Calculated properties

Within DFT (r2SCAN), Li3Sr3H7F2 (P4/mmm, tetragonal) is found to have a highest vibration at Γ, without the longitudinal shift of 1204 cm⁻¹, a frequency of the strongest infrared line of 626 cm⁻¹, a share of the strongest infrared line in the strength of all of 46 %, a strength of the strongest infrared line of 9773 km/mol per formula unit and a strength per volume of all the infrared lines of 127.68 km/mol per Å³.

KMgBi (P4/nmm, tetragonal) was studied in hybrid DFT (HSE06), where its calculated band gap equals 1.05 eV. As measured, it has a band gap of 0.02 eV (single crystal, 5.2 K, scanning tunnelling spectroscopy).

Within DFT (r2SCAN), SrHf3Sn5 (P6/mmm, hexagonal) is found to have a calculated band gap of 0.00 eV.

Within DFT (r2SCAN), Ca2AlSbO6 (P2_1/c, monoclinic) is found to have a formation energy of -2.80 eV per atom.

CuAl4As3Se2 (I-4m2) (temperature: 300) was studied in Boltzmann equation in PET-MAD (on a structure that the potential relaxed and DFT didn't), where its free path beyond which half of the heat is carried at 300 K by the Boltzmann equation in a learned potential equals 76.9 nm.

Within a learned potential, which relaxed it where DFT didn't, Ba3Ge2Te (Cmmm, orthorhombic) is found to have a volume, as a learned potential alone relaxes it of 37.04 Å³ per atom, a formation energy, as a learned potential alone relaxes it of -1.067 eV per atom and an energy above rivals, as a learned potential alone relaxes it of 84 meV per atom.

NaGeBr3 (R3c, rhombohedral) was studied in DFT-PBEsol, where its largest longitudinal piezoelectric stress coefficient equals 1.67 C/m², its largest longitudinal piezoelectric strain coefficient equals 113.3 pC/N, its largest longitudinal piezoelectric voltage coefficient equals 278.4 mV m/N, its largest piezoelectric shear coefficient equals 112.0 pC/N, its hydrostatic piezoelectric coefficient equals 166.9 pC/N and its largest coupling of a longitudinal thickness vibration equals 54.8 %.

LiReIr4Zn2 (P-6m2, hexagonal) was studied in DFT (r2SCAN), where its density equals 16.30 g/cm³, its energy above competing phases equals 83 meV/atom, its cohesive energy equals 5.27 eV/atom and its states at Fermi level equals 0.69 per eV per atom.